Computed values

- HfRe2 in P63/mmc, +1.5% biaxial strain in the (0001) plane: r2SCAN electronic density of states near the Fermi level (within about 0.4 eV) 0.801 states/eV per atom, ΔE vs. the undeformed cell 10.41 meV/atom, average in-plane normal stress (+ tensile, − compressive) 6.397 GPa
- cesium hexafluorostannate in P-3m1: PBE computed Eg (direct) 5.797 eV
- Ba2SrTi3O9 in Cmmm, -2% biaxial strain in the (001) plane: r2SCAN (remark: doubtful) harmonic mean of the directional hole effective masses 1.180 m0
- aluminum arsenide: r2SCAN (remark: without LO-TO splitting) highest Γ-point phonon frequency 359 cm⁻¹; vs experiment: highest zone-centre phonon = 363 cm⁻¹ (zinc blende, Raman)